DFT results

| formula | symmetry | case | measured | method | remark | result |
|---|---|---|---|---|---|---|
| ordered Mg0.375Zn0.625O | #8 | neutral Mg antisite on the Zn site (Mg_Zn) (site 1 of 4), 32-atom supercell, elemental reference states | - | PBEsol | doubtful: it includes the strain energy of another functional's geometry | E_f -2.3 eV |
| MgB2SnO6 | R-3 | - | a = 4.707, c = 14.93 Å (diffraction) | r²SCAN | - | cell parameter a 4.717 Å; c-axis length 14.91 Å |
| Au2Al | - | film with its surfaces parallel to the (110) planes, approximately 9 Å thick, with Hf on the outermost Al sites | - | SCAN | - | density of electronic states g(E) within roughly 0.2 eV on either side of the Fermi level 0.402 states/eV per atom |
| Ir2GaPb | P-6m2 | (11-20) surface, 7.9 Å film | - | PW91 | doubtful: it includes the strain energy of another functional's geometry | surface energy σ 1.2 J/m^2 |
| BaSrF2Cl2 | #74 | I substituting for Cl (I_Cl) (9-fold site), 1-in-8 replacement | - | LDA | doubtful: it includes the strain energy of another functional's geometry | ΔE_sub 1.5 eV |
| MnPdGe | - | film with its surfaces parallel to the (10-10) planes, around 10 Å in thickness | - | PBEsol | - | vacuum work function 4.5 eV |
| HfNiSi2 (100) | #31 | 7.7 Å slab | - | WC | doubtful: it includes the strain energy of another functional's geometry | surface energy σ 1.7 J/m^2 |
| WMoGeSi3 (010) | #38 | 6.8 Å slab | - | PBE | doubtful: it includes the strain energy of another functional's geometry | surface energy σ 2.1 J/m^2 |
| MnZnAl4Te8 | #1 | neutral Al self-interstitial (Al_i), supercell of 28 atoms | - | PBEsol | - | calculated maximum gap around the Fermi energy 0.271 eV; calculated E_gap (HOMO-LUMO) 0.000 eV |
| HfNb2CN2 (010) | #44 | 6.6 Å slab | - | PBEsol | - | density of electronic states g(E) within roughly 0.2 eV on either side of the Fermi level 0.273 states/eV per atom |
| GeP | C2/m | sheet, 2 layers | bulk GeP (C2/m): band gap 0.9 eV | r2SCAN+rVV10 | doubtful: the k-mesh, or the interpolation on it, may be too coarse | calculated electronic band gap 0.7 eV |
| CaPbS2 | #166 | - | - | PET-OMAD-S (machine-learned potential) | - | compression modulus 57 GPa |